- spinel cobalt chromite (Fd-3m), temperature: 300, mass of: Cr, mass: 69.7: Boltzmann equation in r2SCAN+U, with Cr's mass set to 69.7 (remark: without scattering by spins) mean lattice thermal conductivity at 300 K by the Boltzmann equation in r2SCAN+U, with one element's mass changed 53.45 W/(m K), lattice thermal conductivity in its best direction at 300 K by the Boltzmann equation in r2SCAN+U, with one element's mass changed 53.45 W/(m K), lattice thermal conductivity in its worst direction at 300 K by the Boltzmann equation in r2SCAN+U, with one element's mass changed 53.45 W/(m K), ratio of the best direction's lattice thermal conductivity to the worst's at 300 K by the Boltzmann equation in r2SCAN+U, with one element's mass changed 1.00, mean lattice thermal conductivity with one isotope of each element at 300 K by the Boltzmann equation in r2SCAN+U, with one element's mass changed 54.00 W/(m K), lattice thermal conductivity along a at 300 K by the Boltzmann equation in r2SCAN+U, with one element's mass changed 53.45 W/(m K)
- rhombohedral NaScS2 (R-3m): r2SCAN meta-GGA lattice thermal conductivity in its best direction at 300 K by the Boltzmann equation in r2SCAN 8.04 W/(m K)
- orthorhombic Ca5Al2Sb6 (Pbam): r2SCAN meta-GGA shear modulus 26 GPa, Young's modulus 65 GPa [experiment: shear modulus = 24.8 GPa (polycrystal, 300 K, ultrasonic sound velocities)]
- Mg3ZnS4 (P-43m), (210) surface: r2SCAN meta-GGA surface energy 0.87 J/m²